compound, symmetry, system, experiment, method, remark, result
layered hexagonal AlN, -, +1.5% biaxial strain in the (10-10) plane, unstrained AlN (P63mc): density 3.255 g/cm³, DFT (PBE), -, c lattice constant 4.250 Å; mass density 3.362 g/cm3; mean distance to the closest neighbouring atom 1.911 Å; minimum distance from N to its nearest neighbors 1.911 Å; longest N bond length in the first coordination shell 2.125 Å; strain along the (10-10) plane normal -1.329 %
orthorhombic Y₃Sc₃FeSb₂, #38, -1% uniaxial strain along [010], -, vdW-DF-C09, -, volume per atom 23.4 Å³/atom
Ge2SbGaTe5, P3m1, -, -, LAK, -, density of states N(E) averaged over approximately E_F ± 0.2 eV 0.254 states/eV per atom
RbAlF4, P4/mbm, -, -, HSE06@PBE, -, calculated energy gap 9.52 eV
rhombohedral NaAgIBr, #160, -, -, DFT (PBE), doubtful, lowest optical-branch frequency at the BZ center (negative for an imaginary mode) 35.59 cm^-1
monoclinic Ge₂Si₅C₅, #8, +1.12% shear strain between [010] and [100], -, r²SCAN+D3(BJ), -, mean distance to the closest neighbouring atom 1.828 Å; minimum distance from Ge to its nearest neighbors 1.896 Å; longest Ge bond length in the first coordination shell 2.967 Å
orthorhombic ordered Si₀.₅Sn₀.₅, #44, +1.2% biaxial strain in the (001) plane, -, mBJ, -, calculated minimum direct band gap 0.193 eV
ScN, F-43m, on the lattice of InN, "ScN (Fm-3m): highest zone-centre phonon 340.7 cm⁻¹ (film, spectroscopic ellipsometry)", PET-OMat-S+D3(BJ) (machine-learned potential), without LO-TO splitting, highest optical phonon frequency at Γ 423 cm^-1
CuWO4, P-1, -1.5% biaxial strain in the (010) plane, unstrained CuWO4 (P-1): band gap 2.25 eV, DFT (PBE), doubtful: the gap is so narrow that the bands may be crossed or inverted, calculated energy gap 0.08 eV
monoclinic MgScGaSnN₄, #6, +2.4% biaxial strain in the (100) plane, -, DFT (PBEsol), -, volume per atom 13.6 Å³/atom
GeSiCSn, Cm, -0.75% biaxial strain in the (001) plane, -, DFT (PBEsol), -, density of states N(E) averaged over approximately E_F ± 0.2 eV 0.318 states/eV per atom
hexagonal SiC, #187, +2.4% biaxial strain in the (0001) plane, unstrained SiC (phase not stated): density 3.2 g/cm³ (fibre), rev-vdW-DF2, -, lattice parameter a 3.172 Å; c lattice constant 6.605 Å; mass density 2.314 g/cm3; mean distance to the closest neighbouring atom 1.831 Å; minimum distance from C to its nearest neighbors 1.831 Å; longest C bond length in the first coordination shell 1.831 Å
cubic AlB₃P₄, #215, -, -, DFT-LDA, -, conduction-band effective mass 0.33 mₑ
GeSSe, -, sheet, -, DFT (PBEsol), -, enthalpy of formation -0.18 eV/atom
orthorhombic NbWTi₂O₈, #71, "+4.5% uniaxial strain along [100], other dimensions held", -, r2SCAN meta-GGA, -, density of states N(E) averaged over approximately E_F ± 0.4 eV 0.619 states/eV per atom; energy relative to the unstrained structure 24.69 meV atom⁻¹; longitudinal stress in uniaxial tension (+) or compression (−) 15.78 GPa
hexagonal NiS, -, -, -, DFT-LDA, -, lowest optical-branch frequency at the BZ center (negative for an imaginary mode) 90.65 cm^-1